PBE run on Na2LiSbO4 (space group P-6m2, no. 187), under biaxial strain of -0.5% in the (0001) plane finished: cell volume per atom = 13.5 A^3/atom
r2SCAN+D3(BJ)-ATM run on HfNbTi2O8 (space group Cmm2, no. 35), under +1.5% shear between [100] and [001] finished: maximum spin magnetic moment on a single atom = 0.307 μB
PBEsol run on CoNi4Si10 (space group Immm, no. 71), -3% biaxial (100) strain at constant perpendicular cell length finished: mean distance to the closest neighbouring atom = 2.253 Å, shortest Ni–neighbor distance in the first coordination shell = 2.251 Å, maximum distance from Ni to its first-shell neighbors = 2.293 Å
SCAN run on cadmium pyrotantalate (Cd2Ta2O7) (space group Fd-3m, no. 227) finished: computed E_g = 2.54 eV [observed: band gap = 3.35 eV]
MACE-MPA-0+D3(BJ) (machine-learned potential) run on Hg4MgTe5 (space group Imm2, no. 44) (remark: without LO-TO splitting) finished: highest optical phonon frequency at Γ = 237 cm^-1
PBE run on rhombohedral barium metatitanate (space group R3m, no. 160), +2.4% biaxial (0001) strain at constant perpendicular cell length finished: mean distance to the closest neighbouring atom = 2.053 Å, shortest Ba–neighbor distance in the first coordination shell = 2.798 Å, maximum distance from Ba to its first-shell neighbors = 3.008 Å
optB88-vdW run on AsPSe3 (space group C2/m) finished: wavenumber of the lowest-lying optical phonon at the Brillouin zone centre (negative if imaginary) = 48.67 cm^-1
r2SCAN run on SnSi5C6 (space group P3m1, no. 156) finished: m_e* = 0.42 m₀
PBEsol run on manganese distannide (MnSn2) (space group Fddd, no. 70) (remark: not the ground state; doubtful: it includes the strain energy of another functional's geometry) finished: heat of formation = 0.01 eV atom⁻¹ [observed: MnSn2 (tetragonal, I4/mcm): formation enthalpy = -27.4 kJ/mol (298 K)]
MACE-MPA-0 (machine-learned potential) run on GaSc3O6 (space group R-3), at 6 GPa finished: cell volume per atom = 11.5 A^3/atom
PBEsol run on CsCl-type rubidium iodide, under an applied pressure of 1 GPa finished: bulk modulus = 19 GPa [observed: RbI (Pm-3m): bulk modulus = 13.7 GPa (extrapolated to zero pressure, where this structure is unstable, at 300 K, by x-ray diffraction under compression, on a polycrystal)]
Tersoff (force field) run on Ge3Si7 (space group R3m), +1.6% biaxial strain in the (010) plane finished: E_strained − E_unstrained = 6.211 meV per atom, mean in-plane stress σ_∥ (positive = tensile) = 2.922 GPa
PBE run on InPS4 (space group I-4), +3% uniaxial strain along [100] finished: wavenumber of the lowest-lying optical phonon at the Brillouin zone centre (negative if imaginary) = 74.45 cm^-1, mean high-frequency relative permittivity = 5.275, directionally averaged long-wavelength refractive index = 2.297 [observed: unstrained InPS4 (I-4): refractive index = 2.4253 (at 508.6 nm, in the basal plane)]
HSE06@PBE run on Ag3PS3 (space group R3c, no. 161) finished: computed minimum direct band gap = 2.590 eV
PET-OMat-S (machine-learned potential) run on GaAlAsSb (space group P3m1), -0.8% biaxial strain in the (0001) plane finished: cell volume per atom = 26.4 A^3/atom
PBE run on Hf2SnSiO8 (space group I-4m2, no. 119), under biaxial strain of +3% in the (001) plane finished: E_strained − E_unstrained = 21.20 meV per atom, mean in-plane stress σ_∥ (positive = tensile) = 8.734 GPa